At the PBEsol level, CsMnCl3 (Pm-3m) (-3% biaxial strain in the (001) plane) shows a magnetic moment per atom of 0.00 Bohr magnetons per atom. According to r2SCAN, CuBeSe2 (I-42d) (+0.5% uniaxial strain along [110]) has an electronic density of states near the Fermi level (within about 0.2 eV) of 0.679 states/eV per atom, a strain energy of 0.059 meV/atom and an axial stress under uniaxial loading (tensile positive) of 0.382 GPa. According to SevenNet-l3i5 (machine-learned potential), Hf2PdN (Cmcm) has a volume per atom of 15.1 Å³ per atom. According to CAM-B3LYP, α-NbO2 (P = 6 GPa) has a volume per atom of 11.5 Å³ per atom. When NbO2 (I41/a) at ambient pressure is measured, the volume is 11.71 Å³/atom (diffraction). According to rev-vdW-DF2, trigonal Y2H2FBr3 (P3m1) has a calculated band gap Eg of 3.53 eV. According to r2SCAN, tetragonal Pd9MnW2 (P4/mmm) has a C13 of 160.4 GPa, a C33 of 273.8 GPa, a C44 of 105.5 GPa, a highest spin magnetic moment among all atomic sites of 4.399 μ_B, a Poisson's ratio from the Hill-averaged bulk and shear moduli of 0.317 and a polycrystalline longitudinal sound velocity of 4.963 km s⁻¹. At the r2SCAN level, cubic CoMn2Si (F-43m) shows a volume per atom of 12.3 Å³ per atom. At the MACE-MPA-0 (machine-learned potential) level, monoclinic Zn2Pb2STe3 (C2/m) shows a Voigt–Reuss–Hill shear modulus of 9.91 GPa, an aggregate Young's modulus Y (VRH) of 24.58 GPa, a Poisson's ratio from the Hill-averaged bulk and shear moduli of 0.240, a polycrystalline longitudinal sound velocity of 2.159 km s⁻¹, a transverse acoustic velocity vT in polycrystalline form of 1.262 km s⁻¹ and a Debye temperature from elastic wave velocities of 131.2 K. According to r2SCAN+D3(BJ), trigonal TiHf3S4Se4 (P-3m1) (+1% biaxial strain parallel to (0001)) has a strain energy of 1.975 meV/atom and a mean in-plane stress (negative in compression) of 1.545 GPa. According to LDA, trigonal NiCo2RuSi2 (P3m1) has a bulk modulus B0 of 266 GPa. According to rev-vdW-DF2, hexagonal MoTa2S4Se2 (P-6m2) (-1.5% biaxial strain parallel to (0001)) has an electronic density of states near the Fermi level (within about 0.2 eV) of 0.587 states/eV per atom, a strain energy of 7.195 meV/atom and a mean in-plane stress (negative in compression) of -3.696 GPa. At the PBEsol level, hexagonal Ni5Pu (P6/mmm) (+0.5% biaxial strain parallel to (0001)) (remark: doubtful) shows an electronic density of states near the Fermi level (within about 0.2 eV) of 2.213 states/eV per atom, a spin polarisation in the vicinity of the Fermi level of 81.42 %, a highest spin magnetic moment among all atomic sites of 4.484 μ_B and a strain energy of 0.683 meV/atom. According to PBEsol, tetragonal CuCo2Zr3 (P4/mmm) has a ΔEf of -0.26 eV/atom. At the HSE06+D3(BJ) level, triclinic C10H5ClO3 (P-1) shows a calculated band gap Eg of 3.90 eV. According to PBEsol, rhombohedral Hf7Pb2O16 (R-3) has a volume per atom of 12.4 Å³ per atom. At the TASK level, Cs2KTbCl6 (P4/mmm) (P4/mmm order with 67% unlike pairs) shows a highest spin magnetic moment among all atomic sites of 5.786 μ_B. According to SevenNet-l3i5 (machine-learned potential), rhombohedral Al2Cu3AgCo2 (R3m) has a lowest ω_opt(Γ) (< 0 if imaginary) of 72.75 cm⁻¹. According to r2SCAN, TaW2N3 (R32) (on the lattice of TaV2N3) has an average nearest-neighbor distance of 2.119 Å and an average of the 6 shortest interatomic distances from the W site of 2.120 Å. According to r2SCAN, orthorhombic PdIrCa (Imma) has a theoretical density of 10.25 g/cc, an average nearest-neighbor distance of 2.782 Å, an a of 5.152 Å, a b-axis lattice constant of 5.426 Å, a unit-cell edge length c of 7.850 Å and an average of the 6 shortest interatomic distances from the Pd site of 2.712 Å. According to r2SCAN, tetragonal ordered CuGa0.2Al0.8 (P4/mmm) (remark: doubtful: the k-mesh, or the interpolation on it, may be too coarse) has a bulk modulus B0 of 88 GPa. At the HSE06+D3(BJ) level, monoclinic C6H11F6N2P (P21/c) shows a lowest ω_opt(Γ) (< 0 if imaginary) of 19.56 cm⁻¹. According to GW (G0W0 from PBEsol), orthorhombic SnSeTe (I212121) has a calculated smallest valence-to-conduction band gap at the same k-point of 2.050 eV. At the r2SCAN level, VWTa2C4 (R-3m) shows an electronic density of states near the Fermi level (within about 0.2 eV) of 0.347 states/eV per atom. At the r2SCAN+rVV10 level, monoclinic CrMn2Te6 (C2/m) (in the V2CrTe6 lattice) shows an electronic density of states near the Fermi level (within about 0.2 eV) of 0.360 states/eV per atom, a spin polarisation in the vicinity of the Fermi level of 50.18 % and a highest spin magnetic moment among all atomic sites of 3.550 μ_B.